Task: estimate the vdW-DF3-opt2 result for V$_{3}$B$_{2}$ (P4/mbm) (+0.8% biaxial strain in the (001) plane).
Answer: calculated band gap E$_{g}$ 0.00 eV
When unstrained V3B2 (P4/mbm) is measured, the band gap is 0 eV (metallic, no gap).

Q: What does RS-DDH give for CaC$_{4}$O$_{4}$ (I4$_{1}$/amd)?
A: The calculated band gap E$_{g}$ is 7.02 eV.

Q: What does GGA-PBEsol give for Cs2NaLaF6 (I4/m) (on the lattice of Rb2NaLaF6)?
A: The G$_{H}$ is 16.36 GPa, the Hill-averaged Young's modulus is 43.80 GPa, the elastic stiffness constant C$_{11}$ is 70.58 GPa, the elastic stiffness constant C$_{12}$ is 39.07 GPa and the elastic stiffness constant C$_{13}$ is 32.00 GPa.

Q: What does GGA-PBEsol give for CaCd$_{2}$S$_{3}$ (C2/m)?
A: The harmonic mean of the directional hole effective masses is 0.473 m_0, the G$_{H}$ is 34.13 GPa, the Hill-averaged Young's modulus is 88.87 GPa, the ν$_{VRH}$ is 0.302 and the speed of sound (longitudinal, polycrystalline) is 4.974 km/s.

Q: What does MACE-MPA-0 (machine-learned potential) give for Ti$_{3}$TaTl$_{2}$C$_{2}$ (P3m1) (at 1.5 GPa)?
A: The mean atomic volume is 15.6 Å^3/atom.

Q: What does GGA-PBEsol give for HgCu$_{7}$ (Fm-3m)?
A: The formation energy from the elements is 0.08 eV atom⁻¹.

Q: What does PET-MAD-S 1.6 (machine-learned potential) give for YB2C2 (P4/mbm)?
A: The mean atomic volume is 10.4 Å^3/atom.

Q: What does GGA-PBEsol give for Ru2PtAl3 (Cmmm)?
A: The mean atomic volume is 13.4 Å^3/atom.

Q: What does PBEsol+D3(BJ) give for Cu2HgSiSeS2Te (Cm) (remark: doubtful: it includes the strain energy of another functional's geometry)?
A: The formation energy from the elements is -0.27 eV atom⁻¹.

Q: What does MACE-MPA-0 (machine-learned potential) give for CsCl-type LaIn?
A: The bulk modulus K is 47 GPa.

Task: estimate the PET-OMat-S (machine-learned potential) result for VSe (P6$_{3}$/mmc) (-2% biaxial strain in the (0001) plane) (remark: not the ground state).
Answer: mean atomic volume 17.5 Å^3/atom
In the lab, unstrained VSe (P63/mmc) shows a volume of 16.59 Å³/atom (diffraction).

Q: What does mBEEF give for Ba$_{4}$Sn$_{2}$SO$_{7}$ (C2/m) (remark: doubtful: it includes the strain energy of another functional's geometry)?
A: The formation energy from the elements is -2.38 eV atom⁻¹.